Simulation summary

Calculations on Al₂Mg₂Te₄Se (P3̄m1) (-1% uniaxial strain along [1-100]) with rVV10 (remark: without LO-TO splitting) yield an ω_max(Γ) of 390 cm⁻¹.
Calculations on WLaO₄ (Cmmm) with PBEsol (remark: without LO-TO splitting) yield an ω_max(Γ) of 785 cm⁻¹.
With MACE-MPA-0 (machine-learned potential), we obtain for In₂ScGaN₄ (Cm) (remark: without LO-TO splitting) an ω_max(Γ) of 551 cm⁻¹.
Calculations on Ru₂TiGe (Fm3̄m) (+3.6% shear strain between [110] and [001]) with r²SCAN (remark: without LO-TO splitting) yield an ω_max(Γ) of 260 cm⁻¹.
Calculations on Mg₃BaTe₄ (P6₃/mmc) with SevenNet-0 (machine-learned potential) (remark: without LO-TO splitting) yield an ω_max(Γ) of 232 cm⁻¹.
With PBEsol, we obtain for In₄AuCuSc₆ (I4/mmm) (+1.5% biaxial strain in the (001) plane) (remark: without LO-TO splitting) an ω_max(Γ) of 244 cm⁻¹.
With PBEsol, we obtain for Al₂GaBN₄ (I4̄) (at 4 GPa) (remark: without LO-TO splitting) an ω_max(Γ) of 804 cm⁻¹.
With HSE06, we obtain for FeSi (Pm3̄m) (+1% biaxial strain in the (110) plane) (remark: without LO-TO splitting) an ω_max(Γ) of 340 cm⁻¹. In the lab, unstrained FeSi (cubic B20, P213) shows a highest zone-centre phonon of 454 cm⁻¹ (single crystal, 4 K, far-infrared reflectivity).
With r²SCAN, we obtain for Cd4SeTe3 (Pm) (-1.5% biaxial strain in the (001) plane) (remark: without LO-TO splitting) an ω_max(Γ) of 177 cm⁻¹.
With PET-OMat-S (machine-learned potential), we obtain for Ir₂CoScB₂ (Cccm) (+2% biaxial strain in the (010) plane, other dimensions held) (remark: without LO-TO splitting) an ω_max(Γ) of 753 cm⁻¹.
Calculations on RuAl2 (Fddd) with MACE-MPA-0 (machine-learned potential) (remark: without LO-TO splitting) yield an ω_max(Γ) of 377 cm⁻¹.
Calculations on HgRuSrH₆ (R3m) with PBEsol (remark: without LO-TO splitting) yield an ω_max(Γ) of 1852 cm⁻¹.
Calculations on Pt2Cu5Ni (I4/mmm) with PBEsol (remark: without LO-TO splitting) yield an ω_max(Γ) of 262 cm⁻¹.
Calculations on ZrHgCu₂Se₂Te₂ (Fmm2) (+2% biaxial strain in the (100) plane, other dimensions held) with PET-OMat-S (machine-learned potential) (remark: without LO-TO splitting) yield an ω_max(Γ) of 234 cm⁻¹.
With BLYP, we obtain for LaCa₂Ba (P4/mmm) (remark: doubtful: it relaxed to a cell whose proportions differ from the given one's by over 8%; without LO-TO splitting) an ω_max(Γ) of 138 cm⁻¹.
With r²SCAN, we obtain for B2 PdAl (Pm-3m) (+3.38% shear strain between [110] and [001]) (remark: without LO-TO splitting) an ω_max(Γ) of 260 cm⁻¹.
With SG4, we obtain for Sn₆STe₅ (P3̄m1) (at 1 GPa) (remark: without LO-TO splitting) an ω_max(Γ) of 190 cm⁻¹.
Calculations on Sc₃AlO₆ (R3) with r²SCAN (remark: without LO-TO splitting) yield an ω_max(Γ) of 676 cm⁻¹.
With r²SCAN, we obtain for RuCrTa₂ (P4/mmm) (remark: without LO-TO splitting) an ω_max(Γ) of 302 cm⁻¹.
Calculations on AgAlS2 (Pna21) (at 6 GPa) with r²SCAN+D4 (remark: without LO-TO splitting) yield an ω_max(Γ) of 510 cm⁻¹.
Calculations on In3GaNSb3 (Pm) with PET-OMat-S (machine-learned potential) (remark: without LO-TO splitting) yield an ω_max(Γ) of 440 cm⁻¹.
With HSE06, we obtain for Sc6SiGeC2 (Fm-3m) (+0.8% biaxial strain in the (001) plane) (remark: without LO-TO splitting) an ω_max(Γ) of 602 cm⁻¹.
With N12, we obtain for Al₃GaP₂Sb₂ (R3m) (remark: without LO-TO splitting) an ω_max(Γ) of 442 cm⁻¹.
With PBEsol, we obtain for AlCa (Cmcm) (remark: without LO-TO splitting) an ω_max(Γ) of 308 cm⁻¹.
With r²SCAN, we obtain for BiGaS₄ (Cmmm) (remark: without LO-TO splitting) an ω_max(Γ) of 306 cm⁻¹.
With r²SCAN, we obtain for Cr₂SiMoC₄ (P3m1) (remark: without LO-TO splitting) an ω_max(Γ) of 757 cm⁻¹.
Calculations on Na₃As (P6₃/mmc) with PBEsol (remark: without LO-TO splitting) yield an ω_max(Γ) of 216 cm⁻¹.
Calculations on Cu3SbSe4 (I-42m) with PBEsol (remark: without LO-TO splitting) yield an ω_max(Γ) of 208 cm⁻¹.
Calculations on Cd3PbSTe3 (P3m1) (on the lattice of Cd3HgSTe3) with r²SCAN (remark: without LO-TO splitting) yield an ω_max(Γ) of 281 cm⁻¹.
Calculations on CrGe (P213) (+0.5% biaxial strain in the (001) plane) with MACE-MPA-0 (machine-learned potential) (remark: without LO-TO splitting) yield an ω_max(Γ) of 251 cm⁻¹.
Calculations on GaRhRuTa (F4̄3m) (on the lattice of ZrRuRhGa) with r²SCAN (remark: without LO-TO splitting) yield an ω_max(Γ) of 168 cm⁻¹.
With PBEsol, we obtain for CsBrF2 (R-3m) (-0.75% biaxial strain in the (0001) plane) (remark: without LO-TO splitting) an ω_max(Γ) of 448 cm⁻¹.